Simulation summary

* In2GaSb3 (space group P3m1), Mg substituting for Ga, 1 in 4: r2SCAN meta-GGA lattice parameter a 4.552 Å, lattice constant c 11.17 Å, average bond length at the dopant site (4 nearest neighbors) 2.797 Å, lattice volume change on a per-atom basis 0.886 %
* cubic PtCs2H6 (space group Fm-3m), chromium dopant on a platinum site (CrPt), 1/4 substitution: DFT (PBEsol) lattice parameter a 8.848 Å, average bond length at the dopant site (6 nearest neighbors) 1.697 Å, lattice volume change on a per-atom basis -0.070 %
* strontianite (SrCO3) (space group Pnma): DFT (PBE) lattice parameter a 6.144 Å, b lattice parameter 5.156 Å, lattice constant c 8.481 Å, density ρ 3.650 g/cc, mean nearest-neighbour distance 1.556 Å, minimum nearest-neighbour distance 1.296 Å; vs experiment: a = 6.023 Å (powder X-ray diffraction, on the paper's own axes), density = 3.785 g/cm³ (strontianite, 299 K, X-ray cell volume)
* rhombohedral cadmium metasilicate (CdSiO3) (space group R32), lithium dopant on a cadmium site (LiCd), 1/8 substitution: DFT (PBE) lattice parameter a 5.242 Å, lattice constant c 13.05 Å, average bond length at the dopant site (3 nearest neighbors) 1.900 Å, lattice volume change on a per-atom basis -1.888 %
* hexagonal NiMnP (space group P-62m), carbon dopant on a phosphorus site (CP) (next to 3 Mn and 6 Ni), 1/9 substitution: DFT-LDA lattice parameter a 5.709 Å, lattice constant c 3.302 Å, average bond length at the dopant site (9 nearest neighbors) 2.147 Å, lattice volume change on a per-atom basis -2.521 %
* β-TiCl3 (space group P63/mcm), Zr substituting for Ti, 1 in 6: rev-vdW-DF2 lattice parameter a 6.214 Å, lattice constant c 5.718 Å, average bond length at the dopant site (6 nearest neighbors) 2.505 Å, lattice volume change on a per-atom basis 2.364 %
* tetragonal Ru2NbTa (space group P4/mmm): DFT (PBEsol) lattice parameter a 3.029 Å, lattice constant c 6.788 Å, density ρ 12.69 g/cc, mean nearest-neighbour distance 2.697 Å, minimum nearest-neighbour distance 2.659 Å
* hexagonal Sn3Zn2O8 (space group P63mc): r2SCAN meta-GGA lattice parameter a 6.263 Å, lattice constant c 9.312 Å
* rhombohedral AlGaO3 (space group R-3): DFT (PBE) lattice parameter a 4.929 Å, lattice constant c 13.40 Å, density ρ 5.114 g/cc, mean nearest-neighbour distance 1.899 Å, minimum nearest-neighbour distance 1.890 Å
* tetragonal Ru2GdSi2 (space group I4/mmm): DFT (PBE) lattice parameter a 4.188 Å, lattice constant c 9.658 Å; vs experiment: a = 4.165, c = 9.613 Å (tetragonal ThCr2Si2-type, 300 K, neutron powder diffraction)
* orthorhombic barium iodide: DFT (PBEsol) lattice parameter a 8.785 Å, b lattice parameter 5.244 Å, lattice constant c 10.61 Å, density ρ 5.316 g/cc, mean nearest-neighbour distance 3.478 Å, minimum nearest-neighbour distance 3.418 Å; vs experiment: a = 8.922, b = 5.304, c = 10.695 Å (quoted from Brackett et al., on the paper's own axes), density = 5.15 g/cm³ (printed as specific gravity)
* trigonal Pt2SSe3 (space group P3m1), antimony dopant on a selenium site (SbSe) (site 3 of 3), 8.33% Sb-doped: PBE+D3(BJ) lattice parameter a 3.741 Å, lattice constant c 9.560 Å, average bond length at the dopant site (3 nearest neighbors) 2.638 Å, lattice volume change on a per-atom basis 1.072 %
* trigonal MoW3SSe7 (space group P3m1): PBE+D3(BJ) lattice parameter a 3.263 Å, lattice constant c 25.40 Å
* hexagonal WZrN2 (space group P-6), bismuth dopant on a zirconium site (BiZr) (3-fold site), 11.1% Bi-doped: r2SCAN meta-GGA lattice parameter a 5.306 Å, lattice constant c 5.856 Å, average bond length at the dopant site (3 nearest neighbors) 2.318 Å, lattice volume change on a per-atom basis 1.142 %
* 4H-germanium (space group P63/mmc): DFT (PBE) lattice parameter a 4.073 Å, lattice constant c 13.34 Å; vs experiment: a = 3.99, c = 13.107 Å (4-layer polytype, powder X-ray diffraction refinement)
* TiAs (space group P63/mmc), Sn substituting for As (site 2 of 2), 1 in 16: DFT (PBE) lattice parameter a 3.669 Å, lattice constant c 12.15 Å, average bond length at the dopant site (6 nearest neighbors) 2.793 Å, lattice volume change on a per-atom basis 1.381 %
* orthorhombic Sc2YN3 (space group Cmcm): DFT (PBE) lattice parameter a 11.49 Å, b lattice parameter 6.596 Å, lattice constant c 4.678 Å, density ρ 4.138 g/cc, mean nearest-neighbour distance 2.164 Å, average nearest-neighbor distance around Sc (CN = 5) 2.226 Å
* CaN2 (space group I4/mmm): r2SCAN meta-GGA lattice parameter a 3.578 Å, lattice constant c 5.968 Å; vs experiment: a = 3.575, c = 5.984 Å (298 K, powder X-ray diffraction)
* monoclinic Al10Co3PtRh (space group Pm): DFT (PBEsol) lattice parameter a 4.978 Å, b lattice parameter 4.158 Å, lattice constant c 11.51 Å
* Ti7C3N4 (space group R3m): r2SCAN meta-GGA lattice parameter a 3.020 Å, lattice constant c 51.88 Å
* trigonal InBP2 (space group P3m1), zinc dopant on an indium site (ZnIn), 1/9 substitution: r2SCAN meta-GGA lattice parameter a 3.602 Å, lattice constant c 6.296 Å, average bond length at the dopant site (4 nearest neighbors) 2.307 Å, lattice volume change on a per-atom basis -2.478 %
* monoclinic Al4PAsSb2 (space group Cm): r2SCAN meta-GGA lattice parameter a 13.83 Å, b lattice parameter 4.153 Å, lattice constant c 7.192 Å, density ρ 3.734 g/cc, mean nearest-neighbour distance 2.475 Å, cell angle beta (conventional cell) 99.99 °
* HfZrTi2Se8 (space group P2/m), As substituting for Se (site 3 of 4), 1 in 16: PBE+D3(BJ) lattice parameter a 6.229 Å, b lattice parameter 3.594 Å, lattice constant c 11.81 Å, average bond length at the dopant site (3 nearest neighbors) 2.673 Å, lattice volume change on a per-atom basis -1.353 %
* tetragonal iron(II) sulfide (FeS) (space group P4/nmm): PBE+D3(BJ) lattice parameter a 3.566 Å, lattice constant c 4.863 Å, density ρ 4.720 g/cc, mean nearest-neighbour distance 2.156 Å, average layer-to-layer distance 4.863 Å; vs experiment: a = 3.674, c = 5.033 Å (tetragonal mackinawite, powder), density = 4.3 g/cm³ (mackinawite, natural mineral, minor Ni, calculated from X-ray cell)
* ilmenite-type lithium niobate, hafnium dopant on a niobium site (HfNb), 1/8 substitution: DFT (PBEsol) lattice parameter a 5.215 Å, lattice constant c 14.15 Å, average bond length at the dopant site (6 nearest neighbors) 2.071 Å, lattice volume change on a per-atom basis 0.802 %
* orthorhombic W2NbSi6 (space group Fmmm): DFT (PBEsol) lattice parameter a 4.558 Å, b lattice parameter 7.934 Å, lattice constant c 13.68 Å, density ρ 8.448 g/cc, mean nearest-neighbour distance 2.621 Å, minimum nearest-neighbour distance 2.615 Å
* trigonal NiCo2Pt (space group P3m1), iron dopant on a platinum site (FePt), 25% Fe-doped: DFT (PBEsol) lattice parameter a 2.562 Å, lattice constant c 8.129 Å, average bond length at the dopant site (12 nearest neighbors) 2.581 Å, lattice volume change on a per-atom basis -2.738 %
* cubic Ga3InSb4 (space group P-43m): DFT (PBE) lattice parameter a 6.326 Å
* rhombohedral silver orthoborate (Ag3BO3) (space group R-3c), mercury dopant on a silver site (HgAg), 1/12 substitution: DFT (PBE) lattice parameter a 10.04 Å, average bond length at the dopant site (2 nearest neighbors) 2.465 Å, lattice volume change on a per-atom basis 1.371 %
* CuO (space group P42/mmc): DFT (PBE) lattice parameter a 2.952 Å, lattice constant c 5.160 Å, density ρ 5.873 g/cc, mean nearest-neighbour distance 1.960 Å, minimum nearest-neighbour distance 1.960 Å; vs experiment: CuO (tenorite, C2/c): density = 6.508 g/cm³ (299 K)
* rhombohedral ScKO2 (space group R-3m): DFT-LDA lattice parameter a 3.158 Å, lattice constant c 17.90 Å, density ρ 3.740 g/cc, mean nearest-neighbour distance 2.247 Å, minimum nearest-neighbour distance 2.116 Å; vs experiment: a = 3.22, c = 18.3 Å (α-NaFeO2 type, powder), density = 3.46 g/cm³ (α-NaFeO2 type, powder)
* monoclinic Bi4S3Se3 (space group C2/m): PBE+D3(BJ) lattice parameter a 18.80 Å, b lattice parameter 4.078 Å, lattice constant c 7.063 Å, density ρ 7.225 g/cc, mean nearest-neighbour distance 2.813 Å, cell angle beta (conventional cell) 97.07 °